Calculated properties

hexagonal MgYZn₄ (P6/mmm, #191); MACE-MPA-0 (machine-learned potential); mean atomic volume 19 Å³/atom
PbO2 (C2/m); PBEsol; mean atomic volume 15 Å³/atom [expt.: PbO2 (P42/mnm): volume = 13.88 Å³/atom (diffraction)]
tetragonal ordered BeS₀.₅Te₀.₅ (I4̄2d, #122), +3.6% (001) biaxial strain; r2SCAN; frequency of the lowest Γ-point optical mode (negative values denote imaginary frequencies) 126.2 cm-1; average ε_∞ 6.112; long-wavelength index of refraction (isotropic average) 2.472; birefringence Δn (n_e − n_o) -0.046
monoclinic Sc₃BiSbTe (C2/c, #15); HSE06; formation energy from the elements -1.1 eV/atom
tetragonal Gd₃InO (P4̄m2, #115); r2SCAN; second-order elastic constant C33 141.1 GPa; second-order elastic constant C44 43.14 GPa; highest Γ-point phonon frequency of the simulation cell 369.3 cm-1; highest spin magnetic moment among all atomic sites 7.116 Bohr magnetons; Hill-averaged Poisson ratio 0.267; longitudinal sound velocity v_l (polycrystalline) 4.001 km s⁻¹
hexagonal ScSeH (P6̄m2, #187); PET-OMat-S (machine-learned potential); arithmetic mean of the Voigt and Reuss shear moduli 67.66 GPa; isotropic Young's modulus in the Voigt–Reuss–Hill (VRH) scheme 158.7 GPa; second-order elastic constant C11 168.5 GPa; second-order elastic constant C12 36.47 GPa; second-order elastic constant C13 33.60 GPa; second-order elastic constant C33 184.2 GPa
tetragonal LaGa₂Ge₂ (I4/mmm, #139); PBEsol; formation energy from the elements -0.5 eV/atom
Ag2InSnSb2 (R3m); r2SCAN; frequency of the lowest Γ-point optical mode (negative values denote imaginary frequencies) 33.10 cm-1
tetragonal Fr₂WOCl₅ (I4mm, #107), +2% (001) biaxial strain; optB86b-vdW (remark: doubtful: the average over energy may be far from the value at the Fermi level itself, and can even change the other way); mean density of states in a window of roughly ±0.2 eV centred on E_F 0.537 states/eV per atom
Sr2HgO3 (R-3m); MACE-MPA-0 (machine-learned potential); second-order elastic constant C44 11.71 GPa; Hill-averaged Poisson ratio 0.343
skippenite (Bi2Se2Te) (R-3m), -0.75% biaxial strain in the (0001) plane; DD-r2SCANH; calculated minimum direct energy gap 1.257 eV [expt.: unstrained Bi2Se2Te (alloy, R-3m): band gap = 0.25 eV (ARPES at 10-80 K)]
trigonal ordered SnS₁.₅Te₀.₅ (P3m1, #156), same cell size and shape as Zr₂S₃Te; rVV10; frequency of the lowest Γ-point optical mode (negative values denote imaginary frequencies) 27.41 cm-1
cubic ordered Sr₀.₇₅Ca₀.₂₅O (Pm3̄m, #221); LAK; calculated minimum direct energy gap 3.886 eV
monoclinic ordered In₀.₅Al₀.₂₅Ga₀.₂₅S (Cm, #8); DD-r2SCANH; calculated band gap 1.8 eV
rhombohedral ordered Ga₀.₅Al₀.₅BN₂ (R3m, #160), 9 GPa; r2SCAN; lattice parameter a 2.832 Å; cell parameter along the c axis 28.07 Å; crystal density 4.455 g/cm3; average nearest-neighbour interatomic distance 1.649 Å; d_min(N–first shell) 1.502 Å; distance from nitrogen to the furthest atom in its first coordination sphere 1.913 Å
rhombohedral ordered Hg₀.₄Zn₀.₆Se₀.₈Te₀.₂ (R3m, #160), 8 GPa; r2SCAN; change in cell volume -10.75 %